Co3PtPdNi7 [Fmmm]; DFT-PBEsol; density of states within about 0.4 eV of the Fermi level: 1.366 states/eV per atom; spin polarisation near the Fermi level: -68.95 %; largest spin moment on one atom: 1.830 μB
CrAl2 [Pnma], in the ferromagnetic phase; SOGGA; density of states within about 0.4 eV of the Fermi level: 0.553 states/eV per atom; spin polarisation near the Fermi level: -9.10 %; largest spin moment on one atom: 1.540 μB
Hf3ZrSb2As2 [P-3m1]; DFT-HSE06 (remark: doubtful: the average over energy may be far from the value at the Fermi level itself, and can even change the other way); density of states within about 0.4 eV of the Fermi level: 0.222 states/eV per atom
Cu6ZnO8 [Fm-3m], uniaxially strained by -1% along [111]; DFT-PBEsol; density of states within about 0.4 eV of the Fermi level: 0.472 states/eV per atom; energy relative to the unstrained cell: 0.352 meV/atom; uniaxial stress, positive in tension: -0.860 GPa
RuRhNi2Cu8 [I4/mmm]; HLE17; density of states within about 0.4 eV of the Fermi level: 0.544 states/eV per atom; largest spin moment on one atom: 1.786 μB
CuSn2O3 [P4mm]; DFT (LDA); density of states within about 0.4 eV of the Fermi level: 0.325 states/eV per atom
Ti3MoCo2 [P-3m1]; BEEF-vdW; density of states within about 0.4 eV of the Fermi level: 0.662 states/eV per atom; spin polarisation near the Fermi level: 10.57 %; largest spin moment on one atom: 0.503 μB
GaAl5N5Sb [P3m1], +2.25% biaxial strain in the (0001) plane, other dimensions held; r2SCAN+rVV10; density of states within about 0.4 eV of the Fermi level: 0.094 states/eV per atom; mean in-plane stress, positive in tension: 8.006 GPa
Fe2Cu3Ge [P63/mmc]; WC; density of states within about 0.4 eV of the Fermi level: 0.625 states/eV per atom; spin polarisation near the Fermi level: -47.11 %; largest spin moment on one atom: 2.548 μB
C4H9P7 [P21/m]; rVV10; density of states within about 0.4 eV of the Fermi level: 0.091 states/eV per atom
Fe2Pd9Cu [P4/mmm]; DFT (LDA); density of states within about 0.4 eV of the Fermi level: 1.033 states/eV per atom; spin polarisation near the Fermi level: -30.95 %; largest spin moment on one atom: 3.104 μB
Zr3Bi2Sb [Cmcm], -1.5% uniaxial strain along [010]; DFT (LDA); density of states within about 0.4 eV of the Fermi level: 0.652 states/eV per atom
Pb3Si13 [R3m], +3% uniaxial strain along [0001]; MS0; density of states within about 0.4 eV of the Fermi level: 0.138 states/eV per atom
CuSn2Sb3 [Cm], (001) biaxial strain, ε = +1%; DFT-PBEsol; density of states within about 0.4 eV of the Fermi level: 0.234 states/eV per atom; energy relative to the unstrained cell: 1.706 meV/atom; mean in-plane stress, positive in tension: 0.905 GPa
Hf4WSe5Te5 [P3m1]; DFT-HSE06 (remark: doubtful: the average over energy may be far from the value at the Fermi level itself, and can even change the other way); density of states within about 0.4 eV of the Fermi level: 0.170 states/eV per atom
Fe5Pt4Ni4 [I4/m], at 2 GPa; BEEF-vdW; density of states within about 0.4 eV of the Fermi level: 1.003 states/eV per atom; spin polarisation near the Fermi level: -49.21 %; largest spin moment on one atom: 2.808 μB
UCu2Si2 [I4/mmm]; PBEsol+SOC; density of states within about 0.4 eV of the Fermi level: 1.236 states/eV per atom; largest spin moment on one atom: 1.696 μB; largest orbital moment on one atom, in size: 2.209 μB; vs experiment: ordered moment = 2 μB (for U, neutron powder diffraction)
TaNbSi2P2 [Pm], constrained to the TaNbAs2P2 lattice; DFT-r2SCAN (remark: doubtful: a control may not isolate what it is meant to, or may not be quite as described); density of states within about 0.4 eV of the Fermi level: 0.465 states/eV per atom
Y2Co8SiGe [Immm]; MVS; density of states within about 0.4 eV of the Fermi level: 1.232 states/eV per atom; spin polarisation near the Fermi level: -69.25 %; largest spin moment on one atom: 1.877 μB
Al6N3As2Sb [Cm], constrained to the Ga6N3As2Sb lattice; SOGGA; density of states within about 0.4 eV of the Fermi level: 0.119 states/eV per atom
Fe5Pb [P4/mmm], in the ferromagnetic phase; WC; density of states within about 0.4 eV of the Fermi level: 0.914 states/eV per atom; spin polarisation near the Fermi level: -18.40 %; largest spin moment on one atom: 2.542 μB
V3IrRh [Cmcm]; DFT-PBEsol; density of states within about 0.4 eV of the Fermi level: 1.002 states/eV per atom; energy relative to the Cmmm order: 0.010 meV/atom
Au2Al2GeO6 [C2/m], constrained to the Ag2Al2GeO6 lattice; optB88-vdW; density of states within about 0.4 eV of the Fermi level: 0.148 states/eV per atom
Ti2Ru4Ni2Al3Si [I4mm], (001) biaxial strain, ε = -1%; DFT-PBEsol; density of states within about 0.4 eV of the Fermi level: 0.394 states/eV per atom; energy relative to the unstrained cell: 3.757 meV/atom; mean in-plane stress, positive in tension: -4.365 GPa
Cu7S5SeTe [R3m], at a pressure of 12 GPa; DFT-PBEsol; density of states within about 0.4 eV of the Fermi level: 0.587 states/eV per atom
Ni10SeS7 [P1]; HSEsol; density of states within about 0.4 eV of the Fermi level: 0.346 states/eV per atom
PtAu3Pd3Al [C2/c]; DFT-r2SCAN; density of states within about 0.4 eV of the Fermi level: 0.399 states/eV per atom; shear modulus (Hill average): 43.64 GPa; Young's modulus (Hill average): 121.2 GPa; Poisson's ratio (Hill average): 0.388; longitudinal speed of sound in a polycrystal: 3.991 km/s; transverse speed of sound in a polycrystal: 1.706 km/s
Ru2VO6 [P42/mnm]; DFT-r2SCAN; density of states within about 0.4 eV of the Fermi level: 0.578 states/eV per atom
Magnéli phase V9O17, (001) biaxial strain, ε = +0.75%; r2SCAN-L (remark: doubtful: the cells may differ in a second way, such as a distortion that only some of them made, so their differences needn't come from the stated change); density of states within about 0.4 eV of the Fermi level: 0.468 states/eV per atom; largest spin moment on one atom: 1.411 μB
Ge13C3 [R3m]; DFT-PBEsol; density of states within about 0.4 eV of the Fermi level: 0.114 states/eV per atom
Ni4AgSe8 [F-43m]; MS0; density of states within about 0.4 eV of the Fermi level: 0.517 states/eV per atom
NiAuCu2In8 [I4/mmm]; DFT-PBEsol (remark: doubtful); density of states within about 0.4 eV of the Fermi level: 0.383 states/eV per atom